Simulation summary

| compound | space group | system | method | remark | result | experiment |
|---|---|---|---|---|---|---|
| trigonal ZrSSe | No. 156 | - | RS-DDH | - | calculated width of the largest electronic gap close to EF 0.822 eV; calculated highest occupied to lowest unoccupied eigenvalue gap 0.822 eV | ZrSSe (P-3m1): band gap 1.46 eV (single crystal, n-type, approximate) |
| orthorhombic NaAlP2S6 | No. 43 | neutral S vacancy (site 1 of 3), calculated in a cell of 40 atoms | B3PW91 | - | calculated width of the largest electronic gap close to EF 4.052 eV; calculated highest occupied to lowest unoccupied eigenvalue gap 4.052 eV | - |
| triclinic InHS | No. 2 | neutral Li at an interstitial site, calculated in a cell of 24 atoms | vdW-DF-cx | - | calculated width of the largest electronic gap close to EF 1.227 eV; calculated highest occupied to lowest unoccupied eigenvalue gap 0.000 eV | - |
| monoclinic NbOCl2Br | No. 5 | S-on-Br substitution, site fraction 1/6 | DD-r2SCANH | doubtful | calculated width of the largest electronic gap close to EF 2.851 eV | - |
| RbLaMo2O8 | P4/nnc | neutral Mo vacancy, 24-atom cell | HSE06 | - | calculated width of the largest electronic gap close to EF 1.826 eV; calculated highest occupied to lowest unoccupied eigenvalue gap 1.826 eV; total magnetic moment per cell 2 μB; highest spin magnetic moment among all atomic sites 0.344 μB | - |
| SiP | - | sheet | TASK | - | calculated width of the largest electronic gap close to EF 2.292 eV; calculated highest occupied to lowest unoccupied eigenvalue gap 2.292 eV | - |
| orthorhombic SrScAgSeTe2 | No. 63 | neutral antisite Ag on the Se sublattice, calculated in a cell of 36 atoms | HSE06 | - | calculated width of the largest electronic gap close to EF 1.371 eV; calculated highest occupied to lowest unoccupied eigenvalue gap 0.000 eV | - |
| enargite-type copper selenophosphate | - | Sc-on-Cu substitution (site 1 of 2), site fraction 1/12 | HSEsol | - | calculated width of the largest electronic gap close to EF 1.190 eV; calculated highest occupied to lowest unoccupied eigenvalue gap 1.190 eV | undoped Cu3PSe4 (Pmn21): band gap 1.35 eV (optical band gap) |
| monoclinic Cd4Zn4Se7Te | No. 6 | Au-on-Zn substitution (site 4 of 4), site fraction 1/8 | HSE06 | - | calculated width of the largest electronic gap close to EF 1.177 eV; calculated highest occupied to lowest unoccupied eigenvalue gap 0.000 eV | - |
| orthorhombic Ga8PAs5Sb2 | No. 25 | - | HSE06 | - | calculated width of the largest electronic gap close to EF 1.022 eV; calculated highest occupied to lowest unoccupied eigenvalue gap 1.022 eV | - |
| elpasolite Cs2NaUCl6 | - | Se-on-Cl substitution, x_Se = 16.7% | M06-2X | doubtful | calculated width of the largest electronic gap close to EF 5.314 eV | - |
| triclinic SnGe2Si5 | No. 1 | P-on-Si substitution (site 4 of 5), site fraction 1/30 | r²SCAN | - | calculated width of the largest electronic gap close to EF 0.365 eV; calculated highest occupied to lowest unoccupied eigenvalue gap 0.000 eV | - |
| hexagonal lanthanum manganese aluminum sulfide (La3MnAlS7) | No. 173 | - | HSE06 | not the ground state | calculated width of the largest electronic gap close to EF 2.672 eV; calculated highest occupied to lowest unoccupied eigenvalue gap 2.672 eV; highest spin magnetic moment among all atomic sites 4.500 μB | - |
| orthorhombic magnesium aluminum oxide (MgAl2O4) | No. 63 | S-on-O substitution (next to 4 Al), x_S = 4.17% | SG4 | - | calculated width of the largest electronic gap close to EF 4.329 eV; calculated highest occupied to lowest unoccupied eigenvalue gap 4.329 eV | - |
| Mg2GeSe4 | I-42m | - | GW (G0W0 from r2SCAN) | - | calculated width of the largest electronic gap close to EF 3.676 eV; calculated highest occupied to lowest unoccupied eigenvalue gap 3.676 eV | Mg2GeSe4 (orthorhombic, Pnma): band gap 2.02 eV (single crystal) |
| Zn2In2S5 | R3m | - | HSE06+D3(BJ) | - | calculated width of the largest electronic gap close to EF 1.106 eV; calculated highest occupied to lowest unoccupied eigenvalue gap 1.106 eV | band gap 2.5 eV (IIIa, 300 K, direct, E perpendicular to c, reflection) |
| hexagonal strontium arsenide (SrAs) | No. 187 | Pb-on-As substitution, x_Pb = 12.5% | HSE06 | - | calculated width of the largest electronic gap close to EF 0.245 eV; calculated highest occupied to lowest unoccupied eigenvalue gap 0.000 eV | - |
| KNaTa2O6 | Amm2 | - | DD-r2SCANH | - | calculated width of the largest electronic gap close to EF 4.403 eV; calculated highest occupied to lowest unoccupied eigenvalue gap 4.403 eV | - |
| InAl5P5Sb | Cm | Ge substituting for P (site 2 of 5), 1 in 15 | HSE06 | - | calculated width of the largest electronic gap close to EF 0.945 eV; calculated highest occupied to lowest unoccupied eigenvalue gap 0.000 eV | - |
| monoclinic rubidium potassium gold antimonide (Rb3KAu2Sb2) | No. 6 | neutral Rb vacancy (site 3 of 3), calculated in a cell of 32 atoms | HSE06 | doubtful: the k-mesh, or the interpolation on it, may be too coarse | calculated width of the largest electronic gap close to EF 1.350 eV | - |
| chalcopyrite AgAlS2 | I-42d | V substituting for Al, 1 in 8 | HSE06 | - | calculated width of the largest electronic gap close to EF 2.581 eV; calculated highest occupied to lowest unoccupied eigenvalue gap 2.581 eV; total magnetic moment per cell 2 μB; highest spin magnetic moment among all atomic sites 1.883 μB | undoped AgAlS2 (chalcopyrite, I-42d): band gap 3.13 eV |
| monoclinic SnGe3Si10 | No. 8 | As-on-Ge substitution (site 1 of 3), site fraction 1/6 | r²SCAN | - | calculated width of the largest electronic gap close to EF 0.323 eV; calculated highest occupied to lowest unoccupied eigenvalue gap 0.000 eV | - |
| monoclinic aluminium niobate (AlNbO4) | No. 3 | - | B3PW91 | - | calculated width of the largest electronic gap close to EF 5.160 eV; calculated highest occupied to lowest unoccupied eigenvalue gap 5.160 eV | - |
| wolframite-type InVO4 | P2/c | - | HISS | - | calculated width of the largest electronic gap close to EF 3.890 eV; calculated highest occupied to lowest unoccupied eigenvalue gap 3.890 eV | - |
| orthorhombic palladium(IV) fluoride (PdF4) | No. 43 | O-on-F substitution (1-fold site), x_O = 12.5% | HSE06 | doubtful | calculated width of the largest electronic gap close to EF 2.314 eV; calculated highest occupied to lowest unoccupied eigenvalue gap 2.314 eV; total magnetic moment per cell 1 μB; highest spin magnetic moment among all atomic sites 0.888 μB | - |
| wolframite-type magnesium tungsten oxide | - | Y-on-W substitution, site fraction 1/8 | HSEsol | - | calculated width of the largest electronic gap close to EF 2.304 eV; calculated highest occupied to lowest unoccupied eigenvalue gap 1.831 eV; total magnetic moment per cell 1 μB; highest spin magnetic moment among all atomic sites 0.799 μB | undoped MgWO4 (wolframite, monoclinic, P2/c): band gap 4.06 eV |
| alpha-OsP4 | P21/c | Mn substituting for Os, 1 in 6 | DD-r2SCANH | - | calculated width of the largest electronic gap close to EF 0.844 eV; calculated highest occupied to lowest unoccupied eigenvalue gap 0.844 eV; total magnetic moment per cell 1 μB; highest spin magnetic moment among all atomic sites 1.156 μB | undoped OsP4 (r, CdP4 type, P21/c): band gap 0.4 eV (powder, 300 to 500 K, thermal gap, twice the resistivity activation energy, resistivity vs temperature) |
| Pb4SnS5 | C2/m | - | HSE06 | - | calculated width of the largest electronic gap close to EF 0.716 eV; calculated highest occupied to lowest unoccupied eigenvalue gap 0.716 eV | Pb0.8Sn0.2S (alloy, Pnma): band gap 1.22 eV (295 K, diffuse reflectance) |
| monoclinic magnesium cadmium zinc sulfide (MgCdZnS3) | No. 8 | neutral antisite Mg on the Cd sublattice, calculated in a cell of 36 atoms | r2SCAN+rVV10 | - | calculated width of the largest electronic gap close to EF 2.657 eV; calculated highest occupied to lowest unoccupied eigenvalue gap 2.657 eV | - |
| orthorhombic Zn2SSe | No. 25 | - | TASK | - | calculated width of the largest electronic gap close to EF 3.233 eV; calculated highest occupied to lowest unoccupied eigenvalue gap 3.233 eV | - |
| tetragonal Ga3Al4P2As5 | No. 119 | - | HSE06 | - | calculated width of the largest electronic gap close to EF 2.034 eV; calculated highest occupied to lowest unoccupied eigenvalue gap 2.034 eV | - |
| MgGa4O7 | C2/c | Zn substituting for Mg, 1 in 4 | PBEsol0 | - | calculated width of the largest electronic gap close to EF 5.052 eV; calculated highest occupied to lowest unoccupied eigenvalue gap 5.052 eV | - |